Computed values

- Co3PdPt in #160: DFT (r2SCAN) DOS within ~0.4 eV of EF 0.907 states/eV per atom, spin polarisation near the Fermi level -68.00 %, highest spin magnetic moment among all atomic sites 2.112 μB
- Mg2O4Si in #36, Ru at the Si position (Ru_Si), 1 of 6 replaced: WC calculated energy gap between occupied and unoccupied states 0.800 eV
- AlAs8Ga3Sr6 in #1: DFT-PBEsol hole effective mass (harmonic mean over directions) 0.216 m₀, ΔE_mix vs. C2/c Sr3Ga2As4 and C2/c Sr3Al2As4 0.205 meV per atom
- Al3As6B2Ga in #156, Si at the As position (Si_As) (site 3 of 6), 1 of 24 replaced: DSH (remark: doubtful) M_tot per cell 0.000 μB, highest spin magnetic moment among all atomic sites 0.000 μB
- ZrIrGa2 in Cmcm, (110) surface, 7.7 Å film: HSE12s DOS within ~0.2 eV of EF 0.395 states/eV per atom
- H2LaO4Yb in #6: hybrid DFT (HSE06) (remark: doubtful: the cell and its end members may not have kept one structure) ΔE_mix vs. P21/m YbHO2 and P21/m LaHO2 30.97 meV per atom
- Sc2Ta3C4 in C2/m: hybrid DFT (HSE06) calculated band gap 0.00 eV
- BaSrTe2 in #123, (1 1 0) surface, 10.2 Å slab: rev-vdW-DF2 VBM depth below vacuum 4.50 eV
- Cd8SSeTe6 in #160, neutral vacant Te site (Va_Te) (site 3 of 6), 48-atom host supercell, chemical potentials taken from the elemental phases: mBEEF (remark: doubtful: it includes the strain energy of another functional's geometry) E_f 2.67 eV
- Se2V in #64, 2D form, 2-layer slab: rVV10 DOS within ~0.2 eV of EF 0.274 states/eV per atom, spin polarisation near the Fermi level -71.52 %, highest spin magnetic moment among all atomic sites 0.960 μB
- AsGa8Sb7 in #3, neutral vacant Sb site (Va_Sb) (site 1 of 3), 32-atom host supercell, chemical potentials taken from the elemental phases: DFT (r2SCAN) (remark: doubtful) E_f 3.17 eV
- BaO6SrTaZr in #216: hybrid DFT (HSE06) (remark: doubtful: the cell and its end members may not have kept one structure) ΔE_mix vs. Fm-3m Ba2ZrTaO6 and Fm-3m Sr2ZrTaO6 3.048 meV per atom
- Co2Ge5Ni2Si3 in #8: DFT-PBEsol DOS within ~0.4 eV of EF 0.292 states/eV per atom
- Co5Pd2Pt3 in #123: DFT-PBEsol DOS within ~0.4 eV of EF 1.186 states/eV per atom, spin polarisation near the Fermi level -62.88 %, Hill-averaged shear modulus GH 117.2 GPa, Young's modulus (Voigt–Reuss–Hill average) 301.7 GPa, C11 459.6 GPa, C12 103.5 GPa
- Al2CuRh3 in #123, neutral Cu-on-Rh antisite (Cu_Rh) (8-fold site), 24-atom simulation cell: SCAN DOS within ~0.4 eV of EF 0.413 states/eV per atom
- BLiMgN2 in #119, (1 0 0) surface, 3.8 Å slab: HSEsol (remark: doubtful: it includes the strain energy of another functional's geometry) surface energy 0.72 J/m^2
- Pb4Se4SnTe in #8, (0 1 0) surface, 6.5 Å slab: HSE12s calculated smallest direct gap 1.000 eV; vs observed: bulk Pb4Se4SnTe (alloy, Fm-3m): band gap 0.14 eV (300 K, handbook value)
- CuHf5Zn4 in #123: hybrid DFT (HSE06) DOS within ~0.2 eV of EF 0.515 states/eV per atom
- CoTa8 in #139, (1 1 0) surface, 13.5 Å slab: DFT (r2SCAN) DOS within ~0.2 eV of EF 0.901 states/eV per atom
- AsGaInN in #8, neutral Ga-on-In antisite (Ga_In) (next to 1 As and 3 N), 32-atom host supercell, chemical potentials taken from the elemental phases: r²SCAN+D4 E_f 0.08 eV
- AgBO2 in #122, S at the O position (S_O), 1 of 16 replaced: DFT (r2SCAN) ⟨d⟩ from the doped site to its 2 NNs 2.236 Å, lattice volume change on a per-atom basis 6.950 %
- TaNbWMo in P4mm: DFT (r2SCAN) cell volume per atom 16.7 Å^3/atom
- BiCs2F6 in #225, (1 1 1) surface, 16.1 Å slab: hybrid DFT (HSE06) (remark: doubtful: the average over energy may be far from the value at the Fermi level itself, and can even change the other way) DOS within ~0.2 eV of EF 0.520 states/eV per atom
- Hf2PdSi2 in #12: DFT (r2SCAN) cell volume per atom 16.6 Å^3/atom